Compound; Symmetry; Case; expt.; Functional; Result
BaAl2O4; P6322; -; -; DD-r²SCANH with spin-orbit coupling; lowest direct band-to-band transition energy minus band gap in DD-r2SCANH 0.15 eV
Cs2KOsO6; Fmm2; -; -; the learned potential PET-OMATPES; energy above the crystal of the lowest-lying other structure found after optimizing both solely with an ML potential 1 meV/atom
Na3AlP2; Ibam; -; -; DFT-PBE; total magnetic moment per atom 0.00 μB per atom
Rb2Si2C8O5; R3; -; -; r²SCAN+rVV10; volume 13.8 Å3/atom
La4Co2Cu5Si8; P-42m; -; -; DFT-r2SCAN; "site magnetic moment (max.) 1.49 μB; saturation magnetization 0.01 T; magnitude of the spin polarization at the Fermi level 5 %; E(lowest non-FM order) − E(FM) -2 meV per magnetic atom"
Mo4FeNiB4; P4/mnc; -; -; DFT-r2SCAN; "site magnetic moment (max.) 2.43 μB; saturation magnetization 0.00 T; magnitude of the spin polarization at the Fermi level 0.0 %; E(lowest non-FM order) − E(FM) -46 meV per magnetic atom"
NpSe3; P2_1/m; -; -; r²SCAN+rVV10; enthalpy of formation -1.24 eV/atom
Cs2(O2)(OH)·H2O; P1; -; -; DFT-r2SCAN; computed band-gap energy 0.90 eV
TiO; Pm-3m; -; TiO (NaCl type, Fm-3m): formation enthalpy -517 kJ/mol; r²SCAN+U; enthalpy of formation -2.48 eV/atom
K2BeC4; I-42d; -; -; DFT-r2SCAN; volume 17.7 Å3/atom
Cs2BiGaBr6; Fm-3m; -; -; rev-vdW-DF2; enthalpy of formation -1.21 eV/atom
PbS; P-62m; -; PbS (Fm-3m): volume 25.86 Å³/atom (120 K, diffraction); DFT-PBE; volume 49.2 Å3/atom
Mn5O8; C2/m; transition: Néel; Néel temperature 136 K (roughly); r²SCAN+U fit to orders, Monte Carlo; Néel temperature from energy mapping 85 K
W4IrB4; C2/m; -; -; DFT-r2SCAN; compression modulus 353 GPa
LiMgF3; Pnma; -; -; DFT-r2SCAN; "ρ 2.99 g/cm3; decomposition energy (negative if stable) 36 meV/atom; cohesive energy of the solid 4.72 eV/atom"
TiV3O6; R3; -; -; r²SCAN+U; enthalpy of formation -2.71 eV/atom